Simulation summary

Task: estimate the HSE06 result for ScHfP2 (space group P4/mmm).
Answer: computed band gap 0.00 eV

Q: What does optPBE-vdW give for tetragonal K2Mg2SbBi (space group P4mm, no. 99)?
A: The computed band gap is 0.90 eV.

Task: estimate the Hartree-Fock result for Ca3WO6 (space group P21/c) (+1% biaxial strain in the (100) plane).
Answer: computed band gap 12.94 eV
Experiment gives unstrained Ca3WO6 (P21/c) a band gap of 3.6 eV (powder, diffuse reflectance).

Q: What does r2SCAN+rVV10 give for trigonal HfSnPtS6 (space group P-31c, no. 163)?
A: The computed band gap is 1.66 eV.

Task: estimate the HSE06@PBE result for cubic BeO (space group F-43m, no. 216).
Answer: computed band gap 8.71 eV
Experiment gives BeO (P63mc) a band gap of 10.6 eV.

Task: estimate the TASK result for Cs2HfI3Cl3 (space group Fmm2).
Answer: computed band gap 3.44 eV

Task: estimate the LDA result for MgV2O2F8 (space group C2/m) (+2% biaxial strain in the (001) plane, other dimensions held).
Answer: computed band gap 3.40 eV

Q: What does HSE06 give for monoclinic Ba2ZrPbO6 (space group C2/m, no. 12)?
A: The computed band gap is 3.68 eV.

Q: What does vdW-DF2 give for orthorhombic PbNb2O6 (space group Pmma, no. 51) (on the lattice of BaNb2O6)?
A: The computed band gap is 1.86 eV.

Task: estimate the OFR2 result for monoclinic PdInF6 (space group P2/c, no. 13).
Answer: computed band gap 0.00 eV

Q: What does HSE06 give for orthorhombic HfTi3O8 (space group Immm, no. 71)?
A: The computed band gap is 3.58 eV.

Q: What does HISS give for monoclinic Ba3Cu2P4 (space group C2/m, no. 12)?
A: The computed band gap is 0.00 eV.